First-principles data

SG4 predicts that AgAuTlBiCl₆ (space group R3) has an electron effective mass of 0.80 mₑ. HSE06 gives CoPt₂Fe₂ (space group I4mm) a N(E) within ~0.2 eV of E_F of 0.276 states/eV per atom, a spin polarization ratio near the Fermi energy of -34.76 % and a largest single-site spin moment (m_max) of 3.522 μB. HSE06 gives Hf₄GeC₃ (space group Pm3̄m) (remark: doubtful: it includes the strain energy of another functional's geometry) a ΔE_f of -0.6 eV per atom. HSE06 predicts that inverse perovskite Sc₃InN (-2.4% uniaxial strain along [110]) has a calculated energy band gap of 0.0 eV. SevenNet-0 (machine-learned potential) gives ordered In₀.₅Al₀.₅Te (space group C2/m) a maximum zone-centre phonon frequency ω_max of the modelled cell of 228.3 cm⁻¹. r²SCAN gives Na3LuBrCl5 (space group P1) a static ε_r of 6. GGA-PBEsol gives Cs₂K₂ZnBi₂ (space group R3̄m) a calculated minimum vertical band gap of 0.739 eV. HSE06+D3(BJ) predicts that PtNiSe₄ (space group C2/m) has a calculated energy band gap of 0.0 eV. r²SCAN predicts that Tl₃GaP₄ (space group Pm) has a volume of 26 Å³ per atom. r2SCAN+SOC predicts that Na₂AcYS₄ (space group P2/m) (remark: doubtful) has an electron effective mass of 0.58 mₑ. GGA-PBEsol predicts that ordered MgZn₀.₅Cd₀.₅PtO₄ (space group Imm2) (+1% uniaxial strain along [010]) has a strain energy of 0.794 meV per atom and a uniaxial tensile stress (negative in compression) of 2.227 GPa. PET-OMAD-S (machine-learned potential) predicts that ordered Sn₀.₁₂₅Si₀.₈₇₅ (space group Pmm2) has a bulk modulus B_0 of 79 GPa. r²SCAN predicts that Li₃SbS₄ (space group P4̄3m) (-0.5% biaxial strain in the (001) plane) has a volume of 22 Å³ per atom. PET-OMat-S (machine-learned potential) predicts that hexagonal FeGe (space group P6/mmm) has a wavenumber of the lowest-lying optical phonon at the Brillouin zone centre (negative if imaginary) of 138.7 cm⁻¹. HSE06 predicts that Sr4SiGeO8 (space group F222) (+0.75% shear strain between [100] and [001]) has a wavenumber of the lowest-lying optical phonon at the Brillouin zone centre (negative if imaginary) of 72.73 cm⁻¹. r2SCAN+SOC gives Ba2SrNSb (space group P4/mmm) (on the lattice of Ba2SrNBi) (remark: doubtful: the gap is so narrow that the bands may be crossed or inverted) a calculated minimum vertical band gap of 0.021 eV. HSE06 predicts that Sr2MnO2Cl2 (space group I4/mmm) has a volume of 19 Å³ per atom. rVV10 predicts that ZrV₂S₄Se₂ (space group P3̄m1) has a bulk modulus B_0 of 40 GPa. HISS predicts that ordered Zr₂In₀.₅Ga₀.₅ (space group I422) has a calculated energy band gap of 0.0 eV. QSGW gives 1T-HfS2 (space group P-3m1) (-0.75% biaxial strain in the (0001) plane) a calculated minimum vertical band gap of 3.201 eV. r²SCAN predicts that ordered CaCu₂Te₁.₅Se₀.₅ (space group Cm) (at 1.5 GPa) has a wavenumber of the lowest-lying optical phonon at the Brillouin zone centre (negative if imaginary) of 42.27 cm⁻¹. B1WC gives chalcopyrite AgGaSe₂ a calculated minimum vertical band gap of 1.329 eV. In the lab, AgGaSe2 (I-42d) shows a band gap of 1.8 eV (powder, optical band gap). r2SCAN+SOC predicts that Y₃GaN (space group Pm3̄m) (-0.8% uniaxial strain along [001]) has a N(E) within ~0.2 eV of E_F of 0.364 states/eV per atom, a strain energy of 0.817 meV per atom and a uniaxial tensile stress (negative in compression) of -1.556 GPa. rVV10 predicts that CrTe₂ (space group P6₃/mmc) (remark: not the ground state; doubtful) has a volume of 25 Å³ per atom. GGA-PBEsol predicts that AlSn₂GeC₃N (space group Pm) has a volume of 14 Å³ per atom. r2SCAN+rVV10 gives Ta₂NiIrPt₂Zn₂ (space group C222) (-0.8% biaxial strain in the (001) plane) a N(E) within ~0.2 eV of E_F of 0.579 states/eV per atom, a strain energy of 2.410 meV per atom and an average of the two in-plane principal stresses (tension taken as positive) of -3.438 GPa. r²SCAN predicts that Ta₂AlC MAX phase (+2.4% biaxial strain in the (10-10) plane) has a wavenumber of the lowest-lying optical phonon at the Brillouin zone centre (negative if imaginary) of 59.88 cm⁻¹. GAM predicts that Ga₃Al₃P₂Sb₄ (space group P3m1) (+1.5% uniaxial strain along [11-20]) has a calculated energy band gap of 0.0 eV. r²SCAN gives B₂NP (space group P4̄m2) (+2% biaxial strain in the (001) plane) a volume of 9 Å³ per atom. PBE0 predicts that Li2ZnCl2Br2 (space group Cmmm) has a volume of 21 Å³ per atom. PET-OMat-S (machine-learned potential) predicts that ScSbS₃ (space group R3c) has a volume of 24 Å³ per atom. GGA-PBEsol predicts that rocksalt NbC (+5.4% shear strain between [110] and [001]) has a N(E) within ~0.2 eV of E_F of 0.362 states/eV per atom, an average electron speed at the Fermi level of 8.005 10⁵ m/s, a strain energy of 17.34 meV per atom and a shear stress of 9.524 GPa.